YbAl3 [#194], interstitial N (N_i) by r2SCAN -> binding energy for single-N insertion 1.47 eV, volume occupied by a single inserted N atom 4.3 Å3, net cell magnetic moment change ΔM for one added N atom 0.00 μ_B
TiAs2(101) surface [#140], slab: large by r2SCAN -> adsorption energy of COOH calculated with the r²SCAN functional -0.90 eV, adsorption energy of HCOO calculated with the r²SCAN functional -1.39 eV, adsorption energy of COOH relative to that of HCOO at the r²SCAN level 0.49 eV
Bi2Cd3O6 [#2] by r2SCAN -> E_form -1.2 eV per atom
MoTe2 [#190] by r2SCAN+D4 -> calculated band-gap energy 1.1 eV; vs expt.: MoTe2 (2H hexagonal, P63/mmc): band gap = 0.83 eV
MnCoNiGe [#216], neutral Co-site vacancy (VCo), under cobalt-rich conditions by r2SCAN -> energy of formation -0.1 eV
Sc8In23MoS47Cl [#1] by r2SCAN (remark: the magnetic order is undecided) -> highest magnetic moment on any atom 1.78 μ_B, volume magnetization μ_0M 0.02 T, spin polarization ratio at the Fermi energy (absolute value) 51 %, energy gain of the FM state over the most stable alternative spin configuration 2 meV per magnetic atom
Al2SbAs(102) surface [#122] by r2SCAN+rVV10 -> surface formation energy 0.8 J/m²
Zr2ZnGa5 [#119] by r2SCAN -> mass density 7.29 g/cm³, signed distance to the hull of all other phases (positive above) 18 meV/atom, cohesive energy (E_coh) 3.89 eV per atom, D(E_F) 0.21 per eV per atom
SeO2 [#92] by r2SCAN+rVV10 -> mass density 4.41 g/cm³, signed distance to the hull of all other phases (positive above) 53 meV/atom, cohesive energy (E_coh) 3.50 eV per atom; vs expt.: SeO2 (downeyite, P42/mbc): density = 4.161 g/cm³ (X-ray)
VFeRuAl(110) surface [#129] by r2SCAN -> surface formation energy 2.5 J/m²
InAlCl4 [#14] by HSE06 -> calculated band-gap energy 5.0 eV
BaIrSb2 [#63], neutral Ba-site vacancy (VBa) by r2SCAN -> change in total supercell magnetisation on introducing a vacancy 0.00 μ_B